CuAu-ordered Ga₀.₅Al₀.₅N (space group P-4m2, #115) was studied in HSE06@PBE, where its calculated widest band gap in the vicinity of the Fermi level equals 3.950 eV and its calculated energy of the lowest unoccupied state relative to the highest occupied state equals 3.950 eV.
Within HSE06@PBE, bromine-site chlorine (Cl_Br) in CsCl-type potassium bromide (1 out of 16) is found to have a calculated widest band gap in the vicinity of the Fermi level of 5.172 eV and a calculated energy of the lowest unoccupied state relative to the highest occupied state of 5.172 eV. Experimentally, undoped KBr (rock-salt, Fm-3m) has a band gap of 7.5 eV (approximate).
Within HSE06@PBE, ordered MoSe₀.₇₅Te₁.₂₅ (space group Cm, #8) is found to have a calculated widest band gap in the vicinity of the Fermi level of 1.053 eV and a calculated energy of the lowest unoccupied state relative to the highest occupied state of 1.053 eV.
Iodine-site bromine (Br_I) in CsCl-type potassium iodide (1 out of 16) was studied in revPBE+D3(BJ), where its calculated widest band gap in the vicinity of the Fermi level equals 3.736 eV and its calculated energy of the lowest unoccupied state relative to the highest occupied state equals 3.736 eV. Experiment gives undoped KI (rock salt, Fm-3m) a band gap of 6.34 eV (mostly low-temperature values).
Gallium-site magnesium (Mg_Ga) in GaAl₅N₆ (space group P3m1, #156) (1 out of 4) was studied in DFT (PBEsol), where its calculated widest band gap in the vicinity of the Fermi level equals 3.436 eV and its calculated energy of the lowest unoccupied state relative to the highest occupied state equals 0.000 eV.
willemite-II silicon nitride (space group I-43d, #220) was studied in r2SCANh, where its calculated widest band gap in the vicinity of the Fermi level equals 5.506 eV and its calculated energy of the lowest unoccupied state relative to the highest occupied state equals 5.506 eV. Experimentally, Si3N4 (amorphous) has a band gap of 4.8 eV (photoelectron spectroscopy).
Within PBE0, oxygen-site fluorine (F_O) (site 2 of 3) in TiSi₃O₈ (space group Immm, #71) (1 out of 24) is found to have a calculated widest band gap in the vicinity of the Fermi level of 3.001 eV, a calculated energy of the lowest unoccupied state relative to the highest occupied state of 0.000 eV, a total magnetic moment per cell of 1 μ_B and a largest local magnetic moment (spin contribution) of 0.558 μ_B.
Within HSE06@PBE, stishovite (SiO2) (space group P42/mnm) is found to have a calculated widest band gap in the vicinity of the Fermi level of 7.515 eV and a calculated energy of the lowest unoccupied state relative to the highest occupied state of 7.515 eV. As measured, it has an optical gap of 8.75 eV (single crystal, 290 K, optical absorption threshold).